Computed values

hexagonal Cu3Sn (space group P6_3/mmc), +1.5% (11-20) biaxial strain by GGA-PBEsol => atomic volume 14.0 A^3/atom [observed: unstrained Cu3Sn (Cmcm): volume 14.28 Å³/atom (293 K, diffraction)]
orthorhombic Nb2Pd3Pt3 (space group C222) by BEEF-vdW => atomic volume 16.0 A^3/atom
SnPb2O4 (space group P1), +1.5% biaxial strain in the (001) plane by r2SCAN+rVV10 => atomic volume 17.9 A^3/atom
L12 Ag3In by OFR2 => atomic volume 17.9 A^3/atom [observed: volume 17.79 Å³/atom (diffraction)]
orthorhombic GeO4Si (space group Cmmm), +1.6% (010) biaxial strain by MACE-MPA-0 (machine-learned potential) => atomic volume 9.1 A^3/atom
tetragonal CoGa3Ni2 (space group P4/mmm), P = 8 GPa by DFT-LDA => atomic volume 11.0 A^3/atom
trigonal S2TeY2 (space group P-3m1) by GGA-PBEsol => atomic volume 25.6 A^3/atom
Ni2Ga2Sn (space group P-3m1), -1.5% biaxial strain in the (0001) plane by CHGNet 0.3.0 (machine-learned potential) => atomic volume 15.6 A^3/atom
tetragonal Co2HfV (space group P4/mmm) by r²SCAN => atomic volume 14.0 A^3/atom
hexagonal Si2Ta by PET-OMAD-S (machine-learned potential) => atomic volume 14.3 A^3/atom [observed: volume 14.47 Å³/atom (diffraction)]
trigonal As2BaPd2Sr (space group P-3m1) by r2SCAN+SOC => atomic volume 24.9 A^3/atom
tetragonal Co2NiPtSi2 (space group P-4m2) by GGA-PBEsol => atomic volume 12.7 A^3/atom
Ba3SrBr4I4 (space group I4mm) by GGA-PBEsol => atomic volume 35.9 A^3/atom
orthorhombic BaMgZn2 (space group Amm2) by GGA-PBEsol => atomic volume 26.4 A^3/atom
orthorhombic Al3CuGa2O8 (space group Imm2) by MACE-MPA-0 (machine-learned potential) => atomic volume 10.0 A^3/atom
orthorhombic AuPt2 (space group Immm) by r²SCAN => atomic volume 16.0 A^3/atom
Cs2AuBi (space group Cmcm) by OFR2 => atomic volume 42.3 A^3/atom
tetragonal S3Sr (space group P-42_1m) by WC => atomic volume 21.3 A^3/atom
layered LiMoO2 (space group R-3m), at 2 GPa by HSE => atomic volume 8.7 A^3/atom
Ta2GaC MAX phase (space group P63/mmc) by GAM => atomic volume 14.0 A^3/atom
monoclinic Br3I2InTl4 (space group C2/m) by PET-MAD-S 1.6 (machine-learned potential) => atomic volume 39.8 A^3/atom
rhombohedral Br6CdGe (space group R-3) by r2SCAN+rVV10 => atomic volume 27.4 A^3/atom
trigonal GeSi2 (space group P3m1) by DFT-LDA => atomic volume 20.8 A^3/atom
CdI2-type CaI2 (space group P-3m1) by PET-MAD-S 1.6+D3(BJ) (machine-learned potential) => atomic volume 40.1 A^3/atom
HfTiRu2 (space group Fm-3m) by mBEEF => atomic volume 15.4 A^3/atom
monoclinic AsMg5P7 (space group Cm) by r²SCAN => atomic volume 18.6 A^3/atom
kesterite Cu2ZnGeS4 (space group I-4), -3% biaxial strain in the (110) plane by HSE => atomic volume 18.2 A^3/atom
CsDyS2 (space group P63/mmc) by r²SCAN => atomic volume 29.1 A^3/atom
cubic Cu2O (space group Pn-3m), P = 4 GPa by HSE => atomic volume 12.7 A^3/atom [observed: Cu2O (Pn-3m) at ambient pressure: volume 12.96 Å³/atom (diffraction)]
rhombohedral F6GaRh (space group R-3) by r²SCAN => atomic volume 11.6 A^3/atom
orthorhombic NiSc2Si2Zn (space group Pmm2) by r²SCAN => atomic volume 15.8 A^3/atom
cubic Ta (space group Pm-3n) by r2SCAN-L => atomic volume 18.6 A^3/atom [observed: Ta (P-421m): volume 18.44 Å³/atom (295 K, diffraction)]